Computed values

When SnTe (space group Pnma) is calculated with r2SCAN+rVV10, the mean atomic volume is 32 Å³ per atom. In the lab, SnTe (Fm-3m) shows a volume of 31.11 Å³/atom (diffraction).
We ran DFT-PBEsol on La2NiSb2 (space group P63/mmc) and found that its mean atomic volume is 27 Å³ per atom.
We ran r2SCAN+rVV10 on LuCrB4 (space group Cmmm) (non-spin-polarized) and found that its mean atomic volume is 9 Å³ per atom.
We ran DFT-r2SCAN on CrCo (space group P4/mmm) and found that its mean atomic volume is 12 Å³ per atom.
When SrMo(PO4)2 (space group C2/m) is calculated with r2SCAN+U, the mean atomic volume is 13 Å³ per atom.
We ran r2SCAN+rVV10 on GdRhTe (space group Pnma) and found that its mean atomic volume is 21 Å³ per atom.
When SrZr3N4 (space group I4/mmm) is calculated with DFT-r2SCAN, the mean atomic volume is 13 Å³ per atom.
When Pr2C2S (space group C2/c) is calculated with r2SCAN+rVV10, the mean atomic volume is 20 Å³ per atom.
We ran r2SCAN+rVV10 on Zr6CO2 (space group P-31m) and found that its mean atomic volume is 16 Å³ per atom.
When Ba2Cu2S3 (space group C2/m) is calculated with r2SCAN+rVV10, the mean atomic volume is 25 Å³ per atom.
When FeIr3 (space group I4/mmm) is calculated with DFT-r2SCAN, the mean atomic volume is 14 Å³ per atom.
When TaNbW2B4 (space group Pmm2) is calculated with DFT-r2SCAN, the mean atomic volume is 11 Å³ per atom.
We ran r2SCAN+rVV10 on NaCd2In6 (space group P42/mnm) and found that its mean atomic volume is 24 Å³ per atom.
We ran DFT-r2SCAN on Sr3MgAu3 (space group C2/m) and found that its mean atomic volume is 28 Å³ per atom.
We ran DFT (LDA) on La2Rh2Cd (space group P4/mbm) and found that its mean atomic volume is 22 Å³ per atom.
We ran r2SCANh on ordered In0.0625Ga0.9375N (space group Im-3m) and found that its mean atomic volume is 10 Å³ per atom.